Calculated properties

SevenNet-l3i5 (machine-learned potential) predicts that Al3NSb2 [#119] (remark: doubtful: it relaxed to a cell whose proportions differ from the given one's by over 8%) has an average volume per atom of 21.4 Å³ per atom. DFT (r2SCAN) gives Pb3GeTe4 [P4/mmm] an average volume per atom of 33.0 Å³ per atom. DFT (PBE) gives Mg3CdZn4O8 [#6] (+2.4% (001) biaxial strain) a strain-induced change in total energy of 7.366 meV per atom and an average in-plane stress (tensile positive) of 3.983 GPa. DFT (r2SCAN) gives SrPbZr2O6 [P4/mmm] (on the lattice of SrCaZr2O6) (remark: doubtful) an electron effective mass m* of 0.82 m0. PET-OMat-S (machine-learned potential) gives RuNbO4 [#65] ((100)-plane biaxial strain: +2.4%, cell clamped out of plane) a strain-induced change in total energy of 22.21 meV per atom and an average in-plane stress (tensile positive) of 12.08 GPa. rev-vdW-DF2 gives MnNbSe4 [#187] an enthalpy of formation of -0.61 eV atom⁻¹. DFT (r2SCAN) predicts that Si7Ge [P-43m] has an average volume per atom of 20.4 Å³ per atom. WC gives In5GaSb3As3 [Cm] (remark: doubtful: it includes the strain energy of another functional's geometry) an enthalpy of formation of -0.12 eV atom⁻¹. DFT-LDA gives W3Ge2Si4 [#8] (+2.25% (100) biaxial strain) a computed band gap of 0.00 eV. MACE-MPA-0 (machine-learned potential) predicts that CaCu2O2 [I41/amd] (-1.6% uniaxial strain along [110]) has an average volume per atom of 13.5 Å³ per atom. DFT (r2SCAN) predicts that ScLi2 [#139] has a DOS near E_F (about ±0.2 eV) of 0.744 states/eV per atom and an average electron speed at the Fermi level of 3.189 10⁵ m/s. DFT-LDA predicts that SnSi13 [#146] has an average volume per atom of 20.3 Å³ per atom. SevenNet-l3i5 (machine-learned potential) gives CdIn2Se2Te2 [#5] an average volume per atom of 34.1 Å³ per atom. DFT (PBEsol) gives coesite (SiO2) (+2.25% (001) biaxial strain) an average volume per atom of 12.0 Å³ per atom. Experimentally, unstrained SiO2 (C2/c) has a volume of 11.39 Å³/atom (diffraction). DFT (PBE) predicts that beta-MnB (uniaxial [100] strain of -1%) has a cell length a of 5.387 angstrom, a b lattice parameter of 2.989 angstrom, a length of lattice vector c of 4.122 angstrom, a volumetric mass density of 6.581 g/cm3, a nearest-neighbor distance averaged over all atoms of 1.982 angstrom and a shortest Mn nearest-neighbour distance of 2.158 angstrom. Experiment gives MnB (Pnma) a = 5.56, b = 2.977, c = 4.145 Å (diffraction, on the paper's own axes). Experiment gives unstrained MnB (Pnma) a density of 6.37 g/cm³ (X-ray density). MACE-MPA-0 (machine-learned potential) predicts that GaYO3 [#167] has an average volume per atom of 11.4 Å³ per atom. PET-OMat-S (machine-learned potential) predicts that ordered Cd0.5Hg0.5O [#123] has an average volume per atom of 14.4 Å³ per atom. As measured, Cd0.5Hg0.5O (C2/m) has a volume of 15.04 Å³/atom (diffraction). PBE+D3(BJ) gives AlB5P6 [P-6m2] a computed minimum direct band gap of 0.613 eV. DFT (PBE) predicts that PtCuSn2 [#164] (-1.6% (0001) biaxial strain) has a DOS near E_F (about ±0.2 eV) of 0.333 states/eV per atom and an average electron speed at the Fermi level of 9.701 10⁵ m/s. PET-OMat-S (machine-learned potential) gives YRe2SiC [#63] (+2% (001) biaxial strain) a strain-induced change in total energy of 11.79 meV per atom and an average in-plane stress (tensile positive) of 5.671 GPa. DFT (PBEsol) gives W2Al5N7 [#187] an average volume per atom of 9.3 Å³ per atom. DFT (PBE) gives Sr2PbHfO6 [#25] an enthalpy of formation of -2.47 eV atom⁻¹. DFT-LDA predicts that NbMoCN [#160] (-3% (0001) biaxial strain) has a computed band gap of 0.00 eV. DFT (r2SCAN) gives Li5Ni3As4O16 [#6] a maximum local spin moment of 1.650 μ_B.